DFT results

Q: What does r2SCAN give for a 2D slab of Hf2TiS4Se2 (remark: doubtful: it includes the strain energy of another functional's geometry)?
A: The ΔE_f is -1.62 eV atom⁻¹.

Task: estimate the PBE result for AuIn3 (Fm-3m, #225).
Answer: ΔE_f 0.00 eV atom⁻¹

Task: estimate the SevenNet-0 (machine-learned potential) result for a 2D slab of ordered Ge0.25Sn0.75O.
Answer: ΔE_f -1.28 eV atom⁻¹

Q: What does r2SCAN+rVV10 give for BN (Fm-3m)?
A: The ΔE_f is 0.47 eV atom⁻¹.
Experiment gives BN (P63/mmc) a formation enthalpy of -250 kJ/mol (298 K, NIST-JANAF thermochemical tables).

Task: estimate the PBEsol result for Zn2MgO3 (Cm, #8) (Cm order with 50% unlike pairs).
Answer: ΔE_f -1.90 eV atom⁻¹

Q: What does PBE+D3(BJ) give for ZnSnO3 (zinc tin trioxide) (R32, #155)?
A: The ΔE_f is -1.47 eV atom⁻¹.

Task: estimate the SevenNet-l3i5+D3(BJ) (machine-learned potential) result for SnPbBa2O6 (Fm-3m, #225).
Answer: ΔE_f -2.04 eV atom⁻¹

Task: estimate the r2SCAN result for Ti2HfBa3O9 (Cmm2, #35) (remark: doubtful: it includes the strain energy of another functional's geometry).
Answer: ΔE_f -3.55 eV atom⁻¹